DFT results

As measured, unstrained Bi2Te2Se (kawazulite, rhombohedral tetradymite-type, R-3m) has a band gap of 0.3 eV (single crystal, 295 K, infrared reflectance with Kramers-Kronig analysis). DD-r2SCANH predicts that tetradymite-type Bi2Te2Se (+1.8% shear strain between [11-20] and [1-100]) has a calculated smallest direct gap of 0.683 eV.
DD-RSH-CAM gives MgCd2BeS4 [Pm] a calculated smallest direct gap of 3.636 eV.